Computed values

When LaLuO3 (No. 148) is calculated with DFT-HSE06, the theoretical least direct gap is 5.82 eV and the theoretical band gap with spin-orbit coupling is 5.28 eV. In the lab, LaLuO3 (Pnma) shows an optical gap of 5.6 eV (at an unstated temperature, on a single crystal).

When InGaS3 (No. 12) is calculated with DFT-HSE06, the theoretical least direct gap is 2.30 eV and the theoretical band gap with spin-orbit coupling is 2.27 eV. Experimentally, InGaS3 (P61) has a band gap of 2.73 eV (imaging spectroscopic ellipsometry).

We ran DFT-r2SCAN on EuInGe2O7 (No. 5) and found that its theoretical least direct gap is 0.62 eV.

We ran DFT-HSE06 on Ac2BrF5 (No. 71) and found that its theoretical least direct gap is 6.72 eV, its theoretical band gap with spin-orbit coupling is 6.60 eV and its theoretical least direct gap with spin-orbit coupling is 6.60 eV.